crystal; symmetry; system; theory; result; measured
Al7P4Sb3; R3; -; TPSSh; calculated smallest direct gap 2.173 eV; -
Mg6SSeTe4; P3m1; -; DFT (LDA); calculated smallest direct gap 1.665 eV; -
Sn2ZrPbO6; P4mm; at 7.5 GPa; DFT-HSE06; calculated smallest direct gap 3.293 eV; -
MgAgCl3; R-3; -; B3LYP; calculated smallest direct gap 4.941 eV; -
Cu2CdSiS2Se2; C2; +0.75% shear strain between [100] and [010]; PBE0; calculated smallest direct gap 2.558 eV; -
C4H12Cl6O4Ta2; P-1; -; DD-RSH-CAM; calculated smallest direct gap 6.512 eV; -
4H-SiC; -; +1.5% shear strain between [1-100] and [11-20]; DFT-r2SCAN; calculated smallest direct gap 3.728 eV; unstrained SiC (cubic, F-43m): smallest direct gap = 6.0 eV (300 K)
2H-LiTaS2; P63/mmc; -1% uniaxial strain along [1-100]; rSCAN; calculated smallest direct gap 1.750 eV; -
CuAlOSe; P4/nmm; at 1 GPa; M11-L; calculated smallest direct gap 0.841 eV; -
C18H12N4; P-1; -; HSE06+D3; calculated smallest direct gap 2.337 eV; -
HfZrSnO6; P3m1; -; AM05; calculated smallest direct gap 3.058 eV; -
BaZrN2; P4/nmm; -1.5% uniaxial strain along [001]; DFT-HSE06; "calculated smallest direct gap 2.081 eV; hole mass (harmonic mean over directions) 0.533 m_e; energy relative to the unstrained cell 1.429 meV/atom; uniaxial stress, positive in tension -1.597 GPa"; unstrained BaZrN2 (P4/nmm): smallest direct gap = 1.99 eV (298 K, diffuse reflectance)
Sr2TeSeV4O16; C2/m; +0.5% uniaxial strain along [100]; DFT-HSE06; calculated smallest direct gap 2.529 eV; -
HgPb3S3Se; R3m; -; rMS-RPBEl; calculated smallest direct gap 0.731 eV; -
CsKCa2Sb2; P4mm; on the lattice of CsKCa2Bi2; DFT-HSE06; "calculated smallest direct gap 2.054 eV; median energy of the optical transitions 4.025 eV"; -
AuSbO2; R-3m; -3% biaxial strain in the (0001) plane; DFT-HSE06; calculated smallest direct gap 2.495 eV; -